Computed values

1. Cs<sub>2</sub>SiP<sub>2</sub> (Ibam): DFT-PBEsol mean atomic volume 32.1 Å³/atom; vs measured: volume = 32.66 Å³/atom (diffraction)
2. In<sub>5</sub>GaP<sub>3</sub>As<sub>3</sub> (Cm): DFT-PBEsol mean nearest-neighbour (NN) distance of indium for a coordination number of 4 2.580 Å, mean nearest-neighbour (NN) distance of gallium for a coordination number of 4 2.465 Å
3. HfTi<sub>3</sub> (Imm2), (1 0 0) surface, 9.0 Å thick film: PET-OMat-S (machine-learned potential) surface energy per unit area 1.76 J m-2
4. Hf2TiVSi8 (Cm): RPBE mean density of states in a window of roughly ±0.4 eV centred on E<sub>F</sub> 0.395 states/eV per atom
5. TaWMo (Cmmm): DFT-PBE (remark: doubtful: it includes the strain energy of another functional's geometry) formation energy -0.10 eV/atom
6. K3TaO8 (I-42m), neutral O vacancy (5-fold site), 24-atom cell, from the pure elements: DFT-PBEsol formation enthalpy 0.02 eV
7. In<sub>2</sub>AlP<sub>3</sub> (Imm2), (0 1 0) surface, 18.2 Å thick film: HSE06@PBE calculated energy band gap 1.87 eV
8. willemite-II silicon nitride: r2SCAN0 calculated max. energy gap near E<sub>F</sub> 6.670 eV, calculated highest occupied to lowest unoccupied eigenvalue gap 6.670 eV; vs measured: Si3N4 (amorphous): band gap = 5.0 eV (stoichiometric)
9. Ba<sub>6</sub>N<sub>2</sub>BiSb (P-6m2): DFT-PBEsol (remark: doubtful: it includes the strain energy of another functional's geometry) mixing energy relative to Ba<sub>3</sub>NSb and Ba<sub>3</sub>NBi in the P63/mmc structure 0.798 meV atom⁻¹
10. WSSe (C2/m): rev-vdW-DF2 mean atomic volume 19.6 Å³/atom
11. TiMoN<sub>2</sub> (P-6m2), (11-20) surface, 8.5 Å thick film: DFT-PBE mean density of states in a window of roughly ±0.2 eV centred on E<sub>F</sub> 0.525 states/eV per atom
12. C54 TiGe2 (Fddd), (001) surface, 11.0 Å film: DFT-PBE mean nearest-neighbour distance 2.641 Å, slab thickness between the outermost nuclei 9.109 Å, min. internuclear distance 2.582 Å